Computed values

Formula  Symmetry  Case  Method  Remark  Result  experiment
TaNbV2O10  Amm2  +2% biaxial strain in the (001) plane  PBE  -  length of lattice vector a 7.103 angstrom; b 7.130 angstrom; length of lattice vector c 9.037 angstrom; density ρ 3.887 g cm⁻³; mean distance to the closest neighbouring atom 1.779 angstrom; shortest O–X distance (X in the first shell) 1.713 angstrom  -
Al3BN2As2  Pmm2, #25  -  PBEsol  -  mean atomic volume 13.6 Å3/atom  -
IrCuAl6  P-6m2  at 5 GPa  r2SCAN  -  volume change -3.506 %  -
beta-titanium  -  -  PBE  -  DOS within ~0.2 eV of EF 2.167 states/eV per atom; average Fermi velocity 3.096 10⁵ m/s  -
Ni20B6Sn3  Fm-3m  -3% uniaxial strain along [111]  r2SCAN  doubtful  magnetic moment per atom 0.03 μ_B/atom  -
TiMoN2  P4/mmm, #123  in the TiNbN2 lattice  PBEsol  -  mean distance to the closest neighbouring atom 2.146 angstrom; avg. NN distance at the Mo site (6 neighbors) 2.151 angstrom  -
Ba2PbWO6  I4/m, #87  -  PBEsol  -  electron effective mass 0.65 m₀  -
BiInS3  -  2D sheet  HSE06+D4  -  theoretical bandgap energy 2.15 eV  -
GeZnSe2  P4mm, #99  at 6 GPa  rev-vdW-DF2  -  DOS within ~0.2 eV of EF 0.338 states/eV per atom; average Fermi velocity 4.550 10⁵ m/s  -
cubic CaZrO3  Pm-3m  at 1.5 GPa  rSCAN  -  mean atomic volume 13.7 Å3/atom  CaZrO3 (Pm-3m) at ambient pressure: volume 12.99 Å³/atom (diffraction)
VMoC2  P4/mmm, #123  -  LDA  without LO-TO splitting  highest Γ-point phonon frequency 633 cm^-1  -
SmFe2Co2B  Cmm2, #35  -  PBE  -  ΔHf -0.24 eV/atom  -
Mn2WO6  Cmce, #64  -  r2SCAN  -  largest on-site spin moment 3.940 Bohr magnetons  -
TiW2NbCo8  R3m  -  MACE-MPA-0 (machine-learned potential)  -  ΔHf -0.10 eV/atom  -
SnGe3Si2N8  Pm, #6  (001) plane strained biaxially by +2%  PBEsol  -  strain energy 9.182 meV per atom; avg. in-plane stress (+ = tension) 6.050 GPa  -
VCoSi  F-43m, #216  ε_biax = +3% in the (001) plane, all other strains zero  r2SCAN  doubtful  ⟨ε∞⟩ 25.34; zero-frequency electronic refractive index (directional average) 5.034  -